Simulation summary

Within r2SCAN meta-GGA, Sc4GaS3 (I4/mmm) is found to have a ρ_calc of 3.87 g cm⁻³, an energy relative to the most stable decomposition products of 23 meV per atom, an E_coh of 5.23 eV atom⁻¹ and a density of states at the Fermi level of 0.25 per eV per atom. Within r2SCAN meta-GGA, the (001) surface of Zr2BeSi (Amm2) is found to have a specific surface energy of 1.73 J/m2. SrCrO4 (I41/a) was studied in r2SCAN+U, where its formation enthalpy equals -2.47 eV atom⁻¹. When SrCrO4 (monoclinic, P21/c) is measured, the formation enthalpy is -1435 kJ/mol. AuIn31Sn16S16 (P1) was studied in r2SCAN+rVV10, where its formation enthalpy equals -0.27 eV atom⁻¹. Within RPBE, the (0001) La2Pt6Al surface (R-3m, #166) is found to have a H adsorption energy (RPBE) of -0.92 eV. Within r2SCAN meta-GGA, Cd5TeS4 (I-4m2, #119) is found to have a formation enthalpy of -0.74 eV atom⁻¹. Fe6Co (R-3m, #166) was studied in r2SCAN+rVV10, where its formation enthalpy equals -0.07 eV atom⁻¹. Within HSE06 with spin-orbit coupling where it matters, averaged at 300 K, over all directions, SmAgZnP2 (P3m1) (remark: without spin-orbit coupling) is found to have an average hole effective mass (HSE06) of 0.26 m_e. Zr2Ru (P4/mmm, #123) was studied in r2SCAN meta-GGA, where its incompressibility equals 141 GPa. Within HSE06 hybrid DFT, Bi2(SeO3)3 (P21/c) is found to have a volume per atom of 16.3 Å^3/atom. As measured, Bi2(SeO3)3 (P21/c) has a volume of 15.25 Å³/atom (293 K, diffraction). Within r2SCANh, ZnNiSi2O6 (C2/c, #15) is found to have a calculated electronic band gap of 4.84 eV. SrBi2Te4 (R-3m) was studied in the RPA on parting layers (on PBEsol's orbitals, with r2SCAN+rVV10's spacing and relaxation), where its ACFDT-RPA exfoliation energy E_exf equals 17.1 meV Å⁻². Within r2SCAN+rVV10, K2Y4Cu4Se9 (C2/m) is found to have a formation enthalpy of -1.51 eV atom⁻¹. Within r2SCAN meta-GGA, Cu2Al3 (P-3m1, #164) is found to have an incompressibility of 118 GPa. Pb8CrTi7O24 (Pm-3m, #221) was studied in HSE06 hybrid DFT (remark: with spin-orbit coupling), where its energy relative to the most stable decomposition products equals 76 meV per atom. the (0001) Bi2Te3-type In2Te3 surface was studied in r2SCAN+rVV10, where its WF equals 5.54 eV. the (10-12) Zr2Fe3Ge surface (P6_3/mmc, #194) was studied in r2SCAN meta-GGA, where its specific surface energy equals 2.22 J/m2. Within r2SCAN+rVV10, AgZnGaTe3 (I-42d, #122) is found to have an incompressibility of 50 GPa. Sb(NS2)8(AsF6)7F6 (C2/m) was studied in rev-vdW-DF2, where its total magnetic moment per atom equals 0.00 μB/atom. Within r2SCAN meta-GGA, the (121) TaMnAl surface (Imma, #74) (remark: on (121), O next to Mn and Ta, H to Ta) is found to have a r²SCAN barrier height ΔE‡ for dissociating adsorbed H2O of 0.56 eV and a H2O dissociation TS energy (r2SCAN) of -0.513 eV. Within HSE06 hybrid DFT, CsDyBeTe3 (Cmcm, #63) is found to have a volume per atom of 35.8 Å^3/atom. The (100) surface of MgBe2Te3 (Cmc21) was studied in r2SCAN+rVV10, where its IE (semilocal DFT) equals 5.68 eV and its depth of the conduction band minimum below the vacuum level in semilocal DFT equals 2.90 eV. A neutral O-site vacancy in CaBi2Ta2O9 (Cmc2_1, #36) was studied in r2SCAN meta-GGA, where its vacancy-induced change in total magnetic moment equals 0.00 μ_B. Within r2SCAN+rVV10, Y3Cu2Ga (P2_1/m, #11) is found to have a volume per atom of 21.9 Å^3/atom.